DFT results

Formula  Symmetry  System  Theory  Remark  Result  experiment
Mg2PBr  R3m  on the lattice of Mg2AsBr  LDA  -  bulk modulus 27 GPa  -
Ba3Sr3Mn2N6  P-6  (0001) in-plane biaxial strain of +1.5%  PET-OMat-S (machine-learned potential)  -  volume 22.5 Å³/atom  -
antiperovskite Fe3RhN  Pm-3m  (001) in-plane biaxial strain of -1%  LDA (VWN)  -  magnetic moment 1.59 μB/atom  unstrained Fe3RhN (Pm-3m): net moment = 1.66 μB/atom (from the saturation magnetisation)
Cd2SeTe  R3m  (0001) in-plane biaxial strain of +2%  HSE06@PBE  -  calculated band gap 0.79 eV  -
HfZrNbN3  Imm2  (001) in-plane biaxial strain of +0.8%  r2SCAN  -  density of states within about 0.2 eV of the Fermi level 0.323 states/eV per atom  -
SnGeO2  P4/nmm  -  rev-vdW-DF2  -  volume 16.1 Å³/atom  -
KNa2LiO2  I4mm  -  PBEsol+D4  without LO-TO splitting  highest zone-center phonon 863 cm-1  -
Sn3SSeTe  I4mm  -  RPBE  -  volume 30.9 Å³/atom  -
27R-SiC  R3m  uniaxial strain ε = +2.4% along [1-100]  GFN1-xTB (tight binding)  -  calculated smallest direct gap 3.070 eV  unstrained SiC (3C, F-43m): smallest direct gap = 6.0 eV (298 K)
Zn7GeO8  Cm  -  LDA  doubtful: the gap is so narrow that the bands may be inverted  electron effective mass 0.16 m_e  -
GdAuSn  F-43m  -  PBEsol  -  volume 24.9 Å³/atom  -
MoRu  P-6m2  -  PBE  -  density of states within about 0.2 eV of the Fermi level 0.905 states/eV per atom; mean Fermi velocity 5.024 10⁵ m/s  -
ferroelectric LiTaO3  -  uniaxial strain ε = +1% along [11-20]  PBEsol  -  volume 10.6 Å³/atom  unstrained LiTaO3 (R3c): volume = 10.57 Å³/atom (293 K, diffraction)
CsKTeCl6  F-43m  (111) in-plane biaxial strain of +3%  HSE06  -  calculated band gap 3.56 eV  -
ZrTa  Cmmm  -  PET-OMat-S (machine-learned potential)  without LO-TO splitting  highest zone-center phonon 121 cm-1  -
InGa2AlP4  Cm  (010) in-plane biaxial strain of +2%, no out-of-plane cell relaxation  PBE  -  mean distance to the nearest neighbour 2.433 Å; shortest distance from P to its first shell of neighbours 2.396 Å; longest distance from P to its first shell of neighbours 2.603 Å  -
YGaN2  P4/mmm  -  AM05  -  volume 12.5 Å³/atom  -
Ta2Nb2C3Si  R3m  uniaxial strain ε = -0.75% along [0001]  LDA  -  lattice constant a 3.112 Å; lattice constant c 35.12 Å; density 10.35 g/cm³; mean distance to the nearest neighbour 2.242 Å; shortest distance from Si to its first shell of neighbours 2.764 Å; longest distance from Si to its first shell of neighbours 3.112 Å  -
TaNbAs2  Imm2  (100) in-plane biaxial strain of +1.6%  r2SCAN  -  longest distance from As to its first shell of neighbours 2.641 Å; strain normal to the (100) plane -1.374 %  -
MgGeN2  P3m1  -  RPBE  doubtful  shear modulus (Hill average) 60.70 GPa; Young's modulus (Hill average) 154.0 GPa; elastic constant C11 196.9 GPa; elastic constant C12 81.62 GPa; elastic constant C13 49.41 GPa; elastic constant C33 242.9 GPa  -
H2Sb2ZrO6  P-3m1  -  PBE+D3(BJ)  -  electron effective mass 0.64 m_e  -
Mo2SiGe3  Pm  -  PBE  -  volume 15.6 Å³/atom  -
Fe7Co  Im-3m  (001) in-plane biaxial strain of -1.2%  PBEsol  -  density of states within about 0.2 eV of the Fermi level 0.868 states/eV per atom; spin polarisation near the Fermi level 28.89 %; largest spin moment on one atom 2.332 μB; mean in-plane stress, positive in tension -3.776 GPa  -
L10 TiGa  P4/mmm  -2.4% biaxial strain in the (001) plane  PBEsol  -  density of states within about 0.2 eV of the Fermi level 0.720 states/eV per atom; mean Fermi velocity 4.132 10⁵ m/s; energy relative to the unstrained cell 12.17 meV/atom  -
Ba4Ti2MnO10  I4/mmm  -  PBE+U  -  formation energy -3.14 eV/atom  -
SnGa4Se7  Pc  uniaxial strain ε = +1% along [001]  PBEsol  -  hole mass (harmonic mean over directions) 1.361 m_e; energy relative to the unstrained cell 0.316 meV/atom; uniaxial stress, positive in tension 0.454 GPa  -
zinc-blende ZnS  F-43m  -  r2SCAN  -  energy relative to the P63mc (form 1) structure -1.32 meV/atom  -
CoZr3Ni2Si3  P3m1  (0001) in-plane biaxial strain of -2%  PET-MAD-S 1.6 (machine-learned potential)  -  energy relative to the unstrained cell 6.386 meV/atom; mean in-plane stress, positive in tension -3.076 GPa  -
GeSn2N4  P21/m  +5.4% [100]/[010] shear strain  AM05  -  electron effective mass 0.14 m_e  -
mawbyite (H2PbFe2As2O10)  -  (100) in-plane biaxial strain of -3%, no out-of-plane cell relaxation  PBE  doubtful  density of states within about 0.4 eV of the Fermi level 0.290 states/eV per atom; energy relative to the unstrained cell 14.71 meV/atom  -
InScN2  C2/m  -  PET-OMat-S (machine-learned potential)  without LO-TO splitting  highest zone-center phonon 565 cm-1  -
HfTa2Nb4N7  Cm  (001) in-plane biaxial strain of +1%  PET-MAD-S 1.6 (machine-learned potential)  -  energy relative to the unstrained cell 3.110 meV/atom; mean in-plane stress, positive in tension 4.498 GPa  -